## HfSe2 (hafnium(IV) selenide), two-dimensional structure
GGA-PBE results
VBM depth below vacuum: 5.57 eV

## tetragonal FeNi3CuAl3 (#99)
PET-OMat-S (machine-learned potential) results
volume per atom: 11.7 Å³/atom

## monoclinic ZrCl4 (zirconium chloride) (#13)
GLLB-SC results
remark: doubtful
orientationally averaged effective hole mass (harmonic average): 1.938 m0

## rhombohedral Hf3V2N5 (#166)
MACE-MPA-0 (machine-learned potential) results
volume per atom: 10.5 Å³/atom

## trigonal PbSbAsO6 (#149), (0001) biaxial strain, ε = -2.4%
DFT-LDA results
volume per atom: 13.0 Å³/atom

## tetragonal PrBi2O4I (#123), +1% uniaxial strain parallel to [100]
GGA-PBEsol results
net magnetization: 0.23 μB per atom

## tetragonal SiO2 (silicon(IV) oxide) (#141)
GGA-PBEsol results
volume per atom: 8.8 Å³/atom
measured: SiO2 (P3121): volume 12.58 Å³/atom (diffraction)

## Ni3Fe (R-3m)
PET-OMat-S (machine-learned potential) results
volume per atom: 11.0 Å³/atom
measured: Ni3Fe (Pm-3m): volume 11.14 Å³/atom (diffraction)

## Ca2ZrTiO6 (I4/m)
WC results
calculated electronic band gap: 2.81 eV

## CaMn2As2 (P-3m1), -2% biaxial strain in the (0001) plane
SevenNet-0 (machine-learned potential) results
volume per atom: 18.8 Å³/atom

## t-zirconium(IV) oxide, -1% uniaxial strain parallel to [001]
GGA-PBEsol results
average strain perpendicular to the loading direction: 0.114 %

## orthorhombic Ga4S3Te3 (#71), pressure: 1 GPa
r²SCAN results
distance from sulfur to the furthest atom in its first coordination sphere: 2.813 Å
relative volume variation: -1.871 %

## cubic TaP (tantalum monophosphide) (#225)
optB88-vdW results
remark: without LO-TO splitting
top zone-centre optical mode: 251 cm-1
measured: TaP (I41md): highest zone-centre phonon 411 cm⁻¹ (single crystal, Raman at room temperature)

## orthorhombic ScGe (scandium monogermanide) (#63), (100) biaxial strain, ε = +1%
GGA-PBEsol results
distance from scandium to the furthest atom in its first coordination sphere: 3.022 Å
strain perpendicular to the (100) plane: -0.716 %

## orthorhombic Mg2CdO3 (#71), (001) biaxial strain, ε = +3%
PET-OMat-S+D3(BJ) (machine-learned potential) results
volume per atom: 11.3 Å³/atom

## Sr2HfSnO6 (C2/m)
HSE06@PBE results
calculated electronic band gap: 5.95 eV

## rhombohedral HfZrO4 (hafnium zirconate) (#166), pressure: 2 GPa
GGA-PBEsol results
lattice constant a: 3.563 Å
lattice constant c: 17.46 Å
crystal density: 8.662 g/cc
mean NN distance: 2.177 Å
shortest center-to-vertex distance in the O coordination polyhedron: 2.173 Å
distance from oxygen to the furthest atom in its first coordination sphere: 2.191 Å

## trigonal Li5AgCl6 (#164)
WC results
electron band mass: 0.72 m0

## cubic CsMnF3 (caesium manganese fluoride) (#221), with the lattice vectors of CsTiF3
DFT-LDA results
net magnetization: 1.00 μB per atom

## GaLuO3 (Imm2)
MACE-MPA-0 (machine-learned potential) results
volume per atom: 11.4 Å³/atom

## trigonal GeBi2In2S7 (#164)
SevenNet-0 (machine-learned potential) results
remark: doubtful: it includes the strain energy of another functional's geometry
heat of formation: -0.37 eV/atom

## tetragonal Cs2AgSbI6 (caesium silver antimony iodide) (#123)
GGA-PBEsol results
volume per atom: 42.0 Å³/atom

## hexagonal ZnSe (zinc monoselenide) (#186)
GGA-PBE results
calculated minimum direct energy gap: 1.159 eV
measured: ZnSe (zincblende, F-43m): band gap 2.7 eV (298 K)

## cubic Cs4ZnCl6 (#229)
DFT-LDA results
⟨ε_∞⟩: 2.478

## orthorhombic TiW (#65)
GGA-PBE results
lowest ω_opt(Γ) (< 0 if imaginary): 147.3 cm-1

## hexagonal LaNi2Zn (#194)
GGA-PBE results
remark: doubtful: the average over energy may be far from the value at the Fermi level itself, and can even change the other way
density of states within about 0.4 eV of the Fermi energy: 0.622 states/eV per atom

## Sc2InN3 (P-3m1), +1% uniaxial strain along [0001]
r²SCAN results
electron band mass: 0.54 m0

## trigonal ScLaAl2O6 (#164)
r²SCAN results
volume per atom: 11.8 Å³/atom

## monoclinic Zn3Bi2S2Cl8 (#12)
PBE+D3 results
calculated electronic band gap: 2.67 eV

## tetragonal VFe2Co (#123)
rev-vdW-DF2 results
remark: doubtful
density of states within about 0.2 eV of the Fermi energy: 1.038 states/eV per atom
mean carrier speed at the Fermi energy: 2.172 10⁵ m/s
spin polarization near the Fermi level: -68.17 %
maximum spin magnetic moment on a single atom: 1.709 μ_B

## L12 Ni3Au
MACE-MPA-0 (machine-learned potential) results
remark: without LO-TO splitting
top zone-centre optical mode: 225 cm-1

## antifluorite dipotassium hexabromorhenate (#225)
r²SCAN results
remark: not the ground state
calculated electronic band gap: 1.60 eV